- K2CaCd2Te4 (space group C2/m): PBEsol transverse wave speed c_T in a polycrystalline solid 1.510 km/s, Debye temperature (elastic) 155.1 K
- LuOI (space group #129): BEEF-vdW atomic volume 25 Å³ per atom [experiment: volume = 22.80 Å³/atom (293 K, diffraction)]
- silver tin antimonide (AgSnSb2) (space group #65): PBEsol Fermi velocity averaged over the Fermi surface 8.641 10⁵ m/s, polycrystalline shear modulus in the Voigt-Reuss-Hill approximation 18.02 GPa, polycrystalline Young's modulus (Hill) 49.53 GPa, Poisson's ratio ν_H in the Hill approximation 0.374, longitudinal sound speed in the polycrystalline material 3.415 km/s, transverse wave speed c_T in a polycrystalline solid 1.532 km/s
- ordered Sn0.5Si0.125Ge0.375 (space group #8): HSE06 atomic volume 28 Å³ per atom